Calculated properties

Compound & Symmetry & Case & Theory & Remark & Calculated smallest direct gap [eV] & lab value \\
\hline
Bi2SSeTe & R3m & - & HSE06+D3(BJ) & - & 0.537 & - \\
zinc-blende ZnS & - & biaxially strained by -0.5% in the (111) plane & HSE06@PBE & - & 3.426 & unstrained ZnS (zincblende, F-43m): band gap 3.66 eV (300 K, direct) \\
monoclinic hafnium oxide & P2₁/c & +2.4% (001) biaxial strain, out-of-plane dimension fixed & PBEsol & - & 3.990 & unstrained HfO2 (monoclinic, P21/c): smallest direct gap 5.61 eV (powder, 300 K, diffuse reflectance) \\
ordered PbS₀.₅Se₀.₅ & R3̄m & - & GW (G₀W₀@PBE) & - & 0.826 & PbS0.5Se0.5 (alloy, Fm-3m): band gap 0.33 eV (300 K) \\
GeSi2C3 & P63mc & - & HSE06 & - & 4.250 & - \\
Al2PAs & F-43m & - & PBE0@PBE & - & 2.743 & - \\
half-Heusler lithium zinc phosphide & - & at the lattice parameters of LiZnAs & vdW-DF-C09 & - & 0.981 & - \\
SrPbTi₂O₆ & I4̄2m & biaxially strained by -1% in the (001) plane & PBEsol & - & 1.920 & - \\
alumina (Al₂O₃) & R3m & biaxially strained by -3% in the (0001) plane & PBE0@PBE & - & 7.006 & unstrained Al2O3 (α, R-3c): band gap 8.7 eV (single crystal) \\
Ca₂BiNbO₆ & Amm2 & - & HSE06@PBE & - & 4.548 & - \\
HfSeTe & - & 2D sheet, +2.4% in-plane biaxial strain & optB88-vdW & doubtful: the gap is so narrow that the bands may be crossed or inverted & 0.119 & - \\
InGaPAs & I2₁2₁2₁ & - & LDA & - & 0.270 & - \\